Debye temperature, by material and method

### A15 V3Ga (Pm-3n)
| source | value | notes |
|---|---|---|
| PBE0 | 482 K | calculated |
| r2SCAN | 439 K | calculated |
| HSE06 | 475 K | calculated |
| r²SCAN+D4 | 440 K | calculated |
| vdW-DF3-opt2 | 215 K | calculated |
| PBEsol | 242 K | calculated |
| rVV10 | 248 K | calculated |
| vdW-DF-cx | 231 K | calculated |
| experiment | 310 K | 0 K, calorimetric, argon-quenched from 1250 °C |
| experiment | 302 K | calorimetric |

### α-Sn (Fd-3m)
| source | value | notes |
|---|---|---|
| MACE-MPA-0 (machine-learned potential) | 141.9 K | calculated |
| PBEsol | 200.1 K | calculated |
| r2SCAN | 214.7 K | calculated |
| LDA | 209.3 K | calculated |
| optB86b-vdW | 194 K | calculated |
| PBE | 194.6 K | calculated |
| vdW-DF2 | 159.6 K | calculated |
| revTPSS | 192.4 K | calculated |
| experiment | 210 K | gray, calorimetric, low-temperature limit |

### cubic BaZrO3
| source | value | notes |
|---|---|---|
| r²SCAN, from the elastic constants | 541 K | calculated |
| LDA | 549 K | calculated |
| PBE | 522.3 K | calculated |
| r2SCAN | 542.6 K | calculated |
| HSE06 | 544.5 K | calculated |
| WC | 541.4 K | calculated |
| PBEsol | 534.7 K | calculated |
| PET-MAD-S 1.6 (machine-learned potential) | 537.1 K | calculated |
| experiment | 544 K | from elastic constants, ultrasonic pulse echo |

### SrSi2 (P4332)
| source | value | notes |
|---|---|---|
| PBEsol | 354.4 K | calculated |
| PET-MAD-S 1.6 (machine-learned potential) | 318.1 K | calculated |
| PBE | 349.9 K | calculated |
| PET-OMAD-S (machine-learned potential) | 347.8 K | calculated |
| PET-OMat-S (machine-learned potential) | 344.6 K | calculated |
| r2SCAN | 372.8 K | calculated |
| experiment | 380 K | polycrystal, from elastic constants, quoted from Hashimoto et al. |